## B1 MgO, +3% biaxial strain in the (111) plane, other dimensions held
DFT (LDA) results
theoretical smallest direct gap: 4.292 eV
measured: unstrained MgO (Fm-3m): band gap = 7.6 eV

## ZrNb3 (space group Cmmm)
DFT-PBEsol results
density of states within about 0.2 eV of the Fermi level: 1.595 states/eV per atom
mean Fermi velocity: 3.589 10⁵ m/s

## Nb2O5 (space group Pmmn, #59)
SevenNet-l3i5 (machine-learned potential) results
volume: 14.7 Å³ per atom
measured: Nb2O5 (C2/c): volume = 11.91 Å³/atom (diffraction)

## Cs3CuO (space group P63/mmc, #194), +1% uniaxial strain along [1-100]
PBE+D3(BJ) results
volume: 37.5 Å³ per atom

## In3GaP4 (space group P-43m), -1.2% uniaxial strain along [110]
PBE+D3(BJ) results
energy relative to the unstrained cell: 0.914 meV/atom
uniaxial stress, positive in tension: -1.157 GPa

## Ba2ZrRuO6 (space group Fm-3m), -3% biaxial strain in the (001) plane
DFT-r2SCAN results
density of states within about 0.2 eV of the Fermi level: 0.255 states/eV per atom
spin polarisation near the Fermi level: -100 %
largest spin moment on one atom: 1.468 μB

## Mg3Al4 (space group C2/m, #12), +2% biaxial strain in the (001) plane
DFT (LDA) results
lattice constant a: 9.976 Å
lattice constant b: 3.003 Å
lattice constant c: 8.661 Å
density: 2.322 g/cm³
mean distance to the nearest neighbour: 2.889 Å
shortest distance from Al to its first shell of neighbours: 2.852 Å

## Hf2TiSiO8 (space group Cmm2, #35), -2% biaxial strain in the (100) plane
DFT-PBE results
remark: doubtful
energy relative to the unstrained cell: 16.91 meV/atom

## SnSi5Ge6 (space group Cm, #8)
HSE06@PBE results
theoretical smallest direct gap: 0.855 eV

## KErH2 (space group P-3m1, #164)
PW91 results
density of states within about 0.2 eV of the Fermi level: 0.643 states/eV per atom
mean Fermi velocity: 1.586 10⁵ m/s
spin polarisation near the Fermi level: -63.43 %
largest spin moment on one atom: 3.035 μB

## LiPrTl2 (space group R-3m, #166), -3.6% biaxial strain in the (10-10) plane
DFT-PBE results
theoretical band gap: 0.00 eV

## SnH (space group P42/mmc, #131)
optB86b-vdW results
density of states within about 0.2 eV of the Fermi level: 0.278 states/eV per atom
mean Fermi velocity: 9.624 10⁵ m/s